First-principles data

Within rVV10, monoclinic ZrHfH₄S₄ (space group C2/m) (remark: doubtful) is found to have a CBM effective mass of 0.61 m_0.

Within HISS, the (101) surface of Ba3In2O4S2 (space group I4/mmm) (12.7 Å film) is found to have an ionization energy of 5.5 eV.

Within r2SCAN+SOC, monoclinic Ga₃InN₂As₂ (space group Pm) is found to have a DOS within ~0.4 eV of E_F of 0.082 states/eV per atom.

tetragonal magnesium germanium nitride (space group I4̄2d) was studied in HSE06, where its calculated width of the largest electronic gap close to E_F equals 3.960 eV and its calculated energy gap between occupied and unoccupied states equals 3.960 eV. Experiment gives MgGeN2 (Pna21) a band gap of 4.28 eV (film, optical transmittance).

The (110) surface plane of tetragonal Pt₂Ta (space group I4/mmm) (11.9 Å film) was studied in rev-vdW-DF2, where its work function equals 5.2 eV.

Within HSE06, nickel replacing zinc in hexagonal ZnCaSi (space group P6₃/mmc) (1 in 8) (remark: doubtful) is found to have a substitution energy E_sub of 0.3 eV.

The (100) surface of Mg2HfO4 (space group C2/m) (10.6 Å film) was studied in PBEsol, where its surface energy γ equals 0.8 J m⁻².

Within PBEsol, monoclinic InCo₆Fe₅ (space group C2/m) is found to have a magnetization M of 1.9 Bohr magnetons per atom.

Y2Cr2CSi2 (space group C2/m) was studied in SevenNet-0 (machine-learned potential), where its lowest zone-center optical phonon frequency (negative if imaginary) equals 116.3 cm⁻¹.

Within PET-OMat-S (machine-learned potential), orthorhombic IrPdTe₃ (space group Cmc2₁) is found to have a bulk modulus B of 96 GPa.

Yttrium replacing titanium in rhombohedral Ni₄Ti₃ (space group R3̄) (1 in 12) was studied in HSE06, where its substitution energy E_sub equals 0.6 eV.

Phosphorus replacing tellurium (3-fold site) in rhombohedral Sb₄Te₃ (space group R3̄m) (1 in 12) was studied in vdW-DF-cx (remark: doubtful: it includes the strain energy of another functional's geometry), where its substitution energy E_sub equals 0.5 eV.

The (100) surface plane of tetragonal FeCuSr₂O₃S (space group P4/nmm) (5.8 Å film) was studied in PBEsol, where its DOS within ~0.2 eV of E_F equals 0.302 states/eV per atom, its spin polarisation near the Fermi level equals -15.87 % and its maximum site-projected spin moment equals 3.413 μ_B.

Within HSE12, monoclinic Zr₂Hf₃S₈Te₂ (space group Cm) is found to have a calculated smallest valence-to-conduction band gap at the same k-point of 0.932 eV.

Within r2SCAN+rVV10, nickel replacing gold in tetragonal AuRu₂Nb₂ (space group P4/mbm) (1 in 6) is found to have a DOS within ~0.4 eV of E_F of 0.611 states/eV per atom.

monoclinic ZnCd₃S₃Se (space group Cm) was studied in SevenNet-l3i5+D3(BJ) (machine-learned potential) (remark: without LO-TO splitting), where its highest phonon wavenumber at q = 0 (without LO–TO splitting) equals 290 cm⁻¹.

Within r2SCAN, tetragonal AuRhMg₂ (space group P4/mmm) is found to have a DOS within ~0.2 eV of E_F of 0.273 states/eV per atom and an average band velocity magnitude at E_F of 6.872 10⁵ m/s.

A neutral phosphorus-on-gallium antisite (next to 1 N) in rhombohedral Al₂Ga₂N₃P (space group R3m) (32-atom cell, from the pure elements) was studied in LDA (remark: doubtful: it includes the strain energy of another functional's geometry), where its formation energy E_f equals 0.5 eV.

The (001) surface plane of monoclinic zinc molybdate (space group P2/c) (4.9 Å film) was studied in HSE06, where its surface energy γ equals 0.3 J m⁻².

Within HSE06, tungsten replacing molybdenum in trigonal VMoSe₂Te₂ (space group P3m1) (1 in 4) is found to have a DOS within ~0.4 eV of E_F of 0.093 states/eV per atom, a spin polarisation near the Fermi level of 70.74 %, a total spin magnetic moment of the cell of 4 μ_B and a maximum site-projected spin moment of 1.310 μ_B.

Ti substituting for Zr in Zr2PdAl3 (space group R-3m) (1 in 8) was studied in optB88-vdW, where its DOS within ~0.4 eV of E_F equals 0.884 states/eV per atom.

Within vdW-DF-C09, bromine replacing sulfur (site 1 of 2) in monoclinic PtLa₄SeS₂ (space group P2/m) (1 in 8) (remark: doubtful: it includes the strain energy of another functional's geometry) is found to have a substitution energy E_sub of 1.3 eV.

Within r2SCAN, a neutral manganese-on-gallium antisite in tetragonal Ga₂MnTa (space group P4/mmm) (32-atom cell) is found to have an avg. 1NN radial relaxation around the defect (+ outward, − inward) of -0.029 Å and a maximum displacement of a host atom from its unrelaxed position of 0.095 Å.

Within optB88-vdW, the (112̄0) surface plane of rhombohedral BiTlLiCs (space group R3m) (9.8 Å film) is found to have an ionization energy of 3.2 eV.

Within EAM (force field), the (101̄0) surface plane of trigonal CuCo₂Ti₃ (space group P3̄m1) (3.6 Å film) is found to have a surface energy γ of 2.0 J m⁻².

The (100) surface plane of monoclinic AlGa₄N₃P₂ (space group C2) (3.8 Å film) was studied in r2SCAN, where its calculated smallest valence-to-conduction band gap at the same k-point equals 0.267 eV.

Within MACE-MPA-0 (machine-learned potential), orthorhombic BiZr₆Sb₂O₆ (space group Fmmm) is found to have a VRH shear modulus G of 49.02 GPa, a modulus of elasticity (Hill average) of 127.2 GPa, a max. Γ phonon freq. (computed cell) of 506.6 cm⁻¹, an energy of mixing ΔE_mix (reference states: Zr₂BiO₂ and Zr₂SbO₂, both in space group I4/mmm) of 0.928 meV atom⁻¹, an isotropic Poisson ratio (VRH) of 0.298 and a v_L (polycrystal) of 4.740 km s⁻¹.

Within MACE-MPA-0 (machine-learned potential), the neutral iridium vacancy (site 2 of 2) in orthorhombic RhIr₄Y₂B₄ (space group Fmmm) (33-atom cell, from the pure elements) is found to have a formation energy E_f of 2.9 eV.

Mg3ZnIn (space group C2/m) was studied in HSE06 (remark: doubtful), where its DOS within ~0.2 eV of E_F equals 0.293 states/eV per atom.

eulytite (bismuth orthosilicate) was studied in BEEF-vdW, where its calculated width of the largest electronic gap close to E_F equals 3.989 eV and its calculated energy gap between occupied and unoccupied states equals 3.989 eV. Experimentally, it has an optical gap of 4.35 eV (single crystal, transmission cut-off wavelength).

The (112̄0) surface plane of hexagonal Zn₂CuPdBa₄ (space group P6̄m2) (11.2 Å film) was studied in vdW-DF3-opt1 (remark: doubtful: it includes the strain energy of another functional's geometry), where its surface energy γ equals 0.6 J m⁻².

Within LDA, the (101) surface of Co5Si (space group P4/mmm) (7.4 Å film) is found to have a DOS within ~0.2 eV of E_F of 1.129 states/eV per atom, a spin polarisation near the Fermi level of -56.31 % and a maximum site-projected spin moment of 1.823 μ_B.